At the r2SCAN level, WV3SeTe7 (Pm) (+1% biaxial strain in the (001) plane) shows a density of states within about 0.4 eV of the Fermi level of 0.634 states/eV per atom.
At the PBE level, SnWS4 (Imma) (+1% biaxial strain in the (001) plane) shows a density of states within about 0.4 eV of the Fermi level of 0.368 states/eV per atom, an energy relative to the unstrained cell of 1.036 meV/atom and a mean in-plane stress, positive in tension of 0.681 GPa.
According to PBEsol, NbMoPt4Si6 (Pm) (-1% uniaxial strain along [010]) has a density of states within about 0.4 eV of the Fermi level of 0.225 states/eV per atom, an energy relative to the unstrained cell of 0.903 meV/atom and a uniaxial stress, positive in tension of -1.962 GPa.
According to r2SCAN, TiV4C3 (P63/mmc) (at 5 GPa) has a density of states within about 0.4 eV of the Fermi level of 0.681 states/eV per atom.
According to LDA, NiAg11Sn3Sb (Pm) (-2% biaxial strain in the (100) plane) has a density of states within about 0.4 eV of the Fermi level of 0.325 states/eV per atom.
According to r2SCAN, WSiC2 (P3m1) (-0.5% uniaxial strain along [11-20]) has a density of states within about 0.4 eV of the Fermi level of 0.311 states/eV per atom.
At the MS2 level, NbW2MoSe8 (Pmm2) shows a density of states within about 0.4 eV of the Fermi level of 0.280 states/eV per atom.
According to PBE, Zr2Mo2InTe8 (Imm2) has a density of states within about 0.4 eV of the Fermi level of 0.360 states/eV per atom, a spin polarisation near the Fermi level of -5.11 % and a largest spin moment on one atom of 0.139 μB.
According to PBE, Ti4RhAl7 (Pmmm) has a density of states within about 0.4 eV of the Fermi level of 0.657 states/eV per atom.
According to PBEsol, HfZrSi4 (Pmma) (-0.5% biaxial strain in the (010) plane) has a density of states within about 0.4 eV of the Fermi level of 0.249 states/eV per atom.
At the PBE level, SbAlPAs (Pmm2) shows a density of states within about 0.4 eV of the Fermi level of 0.266 states/eV per atom.
According to r2SCAN+rVV10, Sn2WMoS8 (Pmm2) (+1.5% uniaxial strain along [100]) has a density of states within about 0.4 eV of the Fermi level of 0.290 states/eV per atom.
At the LAK level, HfZrNb2Se8 (Pmm2) (at 7.5 GPa) shows a density of states within about 0.4 eV of the Fermi level of 0.365 states/eV per atom.
At the PBE level, Ti2NbVS8 (Pmmm) (+4.5% shear strain between [010] and [100]) shows a density of states within about 0.4 eV of the Fermi level of 0.474 states/eV per atom, a spin polarisation near the Fermi level of 31.02 %, a largest spin moment on one atom of 0.849 μB, an energy relative to the unstrained cell of 6.182 meV/atom and a shear stress of 2.253 GPa.
According to PBE, CoCu2Au3In6 (P2/m) has a density of states within about 0.4 eV of the Fermi level of 0.433 states/eV per atom.
At the LDA level, Co6TiSiGe5 (P6mm) (at 15 GPa) shows a density of states within about 0.4 eV of the Fermi level of 0.699 states/eV per atom and a largest spin moment on one atom of 0.001 μB.
At the PBE level, HfWNb2O8 (Pmmm) shows a density of states within about 0.4 eV of the Fermi level of 0.498 states/eV per atom.
According to LDA, Zr6BSnSi (P-62c) (remark: doubtful) has a density of states within about 0.4 eV of the Fermi level of 0.731 states/eV per atom.
According to vdW-DF-cx, Ta3VS10 (P4mm) (at 3 GPa) has a density of states within about 0.4 eV of the Fermi level of 0.494 states/eV per atom and a spin polarisation near the Fermi level of 6.97 %.
At the RPBE level, nickel(II) sulfide (NiS) (P42/m) (remark: doubtful) shows a density of states within about 0.4 eV of the Fermi level of 0.570 states/eV per atom.
At the PBEsol+SOC level, SrLiSn (P63/mmc) (+1.5% biaxial strain in the (0001) plane) (remark: doubtful) shows a density of states within about 0.4 eV of the Fermi level of 0.215 states/eV per atom.
According to PBE, BAl3C3 (P63/mmc) has a density of states within about 0.4 eV of the Fermi level of 0.058 states/eV per atom.
According to SCAN, PdMnSb (I-4m2) (on the lattice of CuMnSb) has a density of states within about 0.4 eV of the Fermi level of 0.372 states/eV per atom and a largest spin moment on one atom of 4.095 μB. Experiment gives unstrained PdMnSb (F-43m) an ordered moment of 3.95 μB (for Mn, XMCD sum rules).
At the rVV10 level, Ti2NbCo4Al5 (Pm) (-2.25% biaxial strain in the (100) plane) shows a density of states within about 0.4 eV of the Fermi level of 0.769 states/eV per atom.
At the PW91 level, defect pyrochlore CsW2O6 (+2% biaxial strain in the (001) plane, other dimensions held) shows a density of states within about 0.4 eV of the Fermi level of 0.504 states/eV per atom.
At the PBE+D3(BJ) level, MoVS3Te (Pmn21) (remark: doubtful) shows a density of states within about 0.4 eV of the Fermi level of 0.501 states/eV per atom.
According to LDA, ZrPtSi (P4/nmm) has a density of states within about 0.4 eV of the Fermi level of 0.667 states/eV per atom.
According to LDA, Fe6Co5Ni (Pmmm) has a density of states within about 0.4 eV of the Fermi level of 1.048 states/eV per atom, a spin polarisation near the Fermi level of -63.58 % and a largest spin moment on one atom of 2.685 μB.
According to TPSS, AgCu2Al (P3m1) (at 7.5 GPa) has a density of states within about 0.4 eV of the Fermi level of 0.251 states/eV per atom.
According to PBE, MnFe3Ni12 (P4/mmm) has a density of states within about 0.4 eV of the Fermi level of 0.833 states/eV per atom, a spin polarisation near the Fermi level of -41.54 % and a largest spin moment on one atom of 3.253 μB.
According to PBE, MoSn3S8 (R-3m) (+2% biaxial strain in the (0001) plane) has a density of states within about 0.4 eV of the Fermi level of 0.480 states/eV per atom, an energy relative to the unstrained cell of 3.863 meV/atom and a mean in-plane stress, positive in tension of 1.259 GPa.
At the PBE level, CuZn5O6 (P-4m2) shows a density of states within about 0.4 eV of the Fermi level of 0.233 states/eV per atom, a spin polarisation near the Fermi level of -56.95 % and a largest spin moment on one atom of 0.573 μB.